Simulation summary

Calculations on Ca3Bi2 [#167] with r²SCAN+rVV10 yield an average volume per atom of 38 Å^3/atom. Calculations on BaNiCuSi [P63mc] with r2SCAN yield an average volume per atom of 20 Å^3/atom. With r²SCAN+rVV10, we obtain for SrGdAgTe2Se [Cmcm] an average volume per atom of 29 Å^3/atom. With r2SCAN, we obtain for Zr2WZn [P4/mmm] an average volume per atom of 19 Å^3/atom. Calculations on Hg2WBr8 [P-1] with r²SCAN+rVV10 yield an average volume per atom of 30 Å^3/atom. With r2SCAN, we obtain for NaYSi2O6 [#15] an average volume per atom of 12 Å^3/atom. Calculations on Ti3PtC [#74] with r2SCAN yield an average volume per atom of 14 Å^3/atom. With r2SCAN, we obtain for Rb2TlHoF6 [#87] an average volume per atom of 21 Å^3/atom. Calculations on NaEr(SO4)2 [#11] with r2SCAN yield an average volume per atom of 12 Å^3/atom. When it is measured, the volume is 12.70 Å³/atom (diffraction). Calculations on VFeRh2 [#139] with r2SCAN yield an average volume per atom of 13 Å^3/atom. With r²SCAN+rVV10, we obtain for C11H22N2S4 [#4] an average volume per atom of 10 Å^3/atom. Calculations on Hf3Mo [#71] with r2SCAN yield an average volume per atom of 20 Å^3/atom. With r2SCAN, we obtain for Ca2Ni2P [#15] an average volume per atom of 18 Å^3/atom. Calculations on Ti4Au3Sn2 [C2/m] with r2SCAN yield an average volume per atom of 18 Å^3/atom. With r2SCAN, we obtain for ZrTi2Ni9 [#166] an average volume per atom of 12 Å^3/atom. Calculations on TaOI2Br [#12] with r²SCAN+rVV10 yield an average volume per atom of 29 Å^3/atom. Calculations on Hf3GeC [#63] with r2SCAN yield an average volume per atom of 17 Å^3/atom. With r2SCAN, we obtain for AgGa7Al3 [#156] an average volume per atom of 18 Å^3/atom. Calculations on ErPdCu4 [#216] with r2SCAN yield an average volume per atom of 14 Å^3/atom. Calculations on Ba2In3Bi2 [#12] with r²SCAN+rVV10 yield an average volume per atom of 35 Å^3/atom. With r2SCAN, we obtain for PrP5O14 [#14] an average volume per atom of 13 Å^3/atom. Calculations on W2FeIr9 [P4/mmm] with r2SCAN yield an average volume per atom of 14 Å^3/atom. With r2SCAN, we obtain for La2W2O7(TeO3)2 [P-1] an average volume per atom of 14 Å^3/atom. Calculations on Ca4GaNbO8 [#14] with r2SCAN yield an average volume per atom of 13 Å^3/atom. In experiments on Ca4GaNbO8 (P21/c), the volume is 13.39 Å³/atom (298 K, diffraction). Calculations on CaIrSi [#129] with r2SCAN yield an average volume per atom of 20 Å^3/atom. With r²SCAN+U, we obtain for CuZnP2O7 [P-1] an average volume per atom of 11 Å^3/atom. Calculations on NbMoS3 [#11] with r2SCAN yield an average volume per atom of 17 Å^3/atom. Calculations on BaLaGe2 [Cmcm] with r2SCAN yield an average volume per atom of 31 Å^3/atom. Calculations on Mg3ZrIn4 [#139] with r2SCAN yield an average volume per atom of 22 Å^3/atom. With r2SCAN, we obtain for Y5PdAl4 [#123] an average volume per atom of 23 Å^3/atom. Calculations on Ba2LaSbO6 [C2/m] with r2SCAN yield an average volume per atom of 16 Å^3/atom. With r2SCAN, we obtain for DyZn2 [#74] an average volume per atom of 20 Å^3/atom.